MS2 gives trigonal Pb5SnS4Se2 (space group No. 164) (remark: doubtful: it includes the strain energy of another functional's geometry) a formation energy from the elements of -0.5 eV atom⁻¹.
GGA-PBEsol gives rhombohedral Pt2NiAl4 (space group No. 166) a formation energy from the elements of -0.9 eV atom⁻¹.
optB88-vdW gives trigonal Pb2CdTe3 (space group No. 164) (remark: doubtful: it includes the strain energy of another functional's geometry) a formation energy from the elements of -0.4 eV atom⁻¹.
HSE predicts that MgZnGeSiAs4 (space group I-4) has a formation energy from the elements of -0.3 eV atom⁻¹.
rSCAN predicts that monoclinic Nb3V2N5 (space group No. 8) (remark: doubtful: it includes the strain energy of another functional's geometry) has a formation energy from the elements of -1.3 eV atom⁻¹.
PET-MAD-S 1.6+D3(BJ) (machine-learned potential) gives a two-dimensional (2D) nanosheet of trigonal InSiS3 (space group No. 162) (1 layer thick) a formation energy from the elements of -0.8 eV atom⁻¹.
HSE gives cubic Ti6AlSnC2 (space group No. 225) a formation energy from the elements of -0.7 eV atom⁻¹.
GGA-PBEsol gives orthorhombic Dy2IrRu3Si4 (space group No. 21) a formation energy from the elements of -1.0 eV atom⁻¹.
r²SCAN predicts that L12 Ni3Ge (space group Pm-3m) has a formation energy from the elements of -0.3 eV atom⁻¹. In the lab, Ni3Ge (Pm-3m) shows a formation enthalpy of -117 kJ/mol.
PET-OMat-S (machine-learned potential) gives Fe5Pt4Pd (space group P2/m) a formation energy from the elements of -0.2 eV atom⁻¹.
optB86b-vdW predicts that a two-dimensional (2D) nanosheet of rhombohedral InAlTe3 (space group No. 160) (1 layer thick) (remark: doubtful: it includes the strain energy of another functional's geometry) has a formation energy from the elements of -0.2 eV atom⁻¹.
HSE gives scheelite-type YVO4 (space group No. 88) a formation energy from the elements of -3.2 eV atom⁻¹.
r2SCAN+D3(BJ)+SOC predicts that trigonal KCaBiI6 (space group No. 149) (remark: doubtful: it includes the strain energy of another functional's geometry) has a formation energy from the elements of -1.4 eV atom⁻¹.
GGA-PBEsol gives orthorhombic Mo3CP (space group No. 63) a formation energy from the elements of -0.3 eV atom⁻¹.
GGA-PBEsol predicts that tetragonal Y5Bi4Te (space group No. 87) has a formation energy from the elements of -1.1 eV atom⁻¹.
PET-OMat-S (machine-learned potential) gives monoclinic Pd3PtS8 (space group No. 12) a formation energy from the elements of -0.2 eV atom⁻¹.
MACE-MPA-0 (machine-learned potential) predicts that tetragonal Ti2ZnSn (space group No. 139) has a formation energy from the elements of -0.3 eV atom⁻¹.
MS1 predicts that triclinic CaSi2O5 (remark: doubtful: it includes the strain energy of another functional's geometry) has a formation energy from the elements of -3.0 eV atom⁻¹. In the lab, it shows a formation enthalpy of -2483 kJ/mol (by high-temperature oxide melt calorimetry).
r²SCAN gives cubic In2Ge (space group No. 225) a formation energy from the elements of 0.1 eV atom⁻¹.
LDA predicts that rhombohedral ordered Mg0.4Zn0.6S0.2Te0.8 (space group No. 160) has a formation energy from the elements of -0.6 eV atom⁻¹.
PET-OMat-S (machine-learned potential) predicts that tetragonal Ag3CuZn12 (space group No. 123) has a formation energy from the elements of 0.0 eV atom⁻¹.
r2SCAN+rVV10 gives Ni3InAl2 (space group P4/mmm) (remark: doubtful: it includes the strain energy of another functional's geometry) a formation energy from the elements of -0.5 eV atom⁻¹.
r²SCAN gives tetragonal ZrV2Ga4 (space group No. 139) a formation energy from the elements of -0.5 eV atom⁻¹.
PET-MAD-S 1.6 (machine-learned potential) predicts that orthorhombic LaPdGe2 (space group No. 63) has a formation energy from the elements of -0.9 eV atom⁻¹.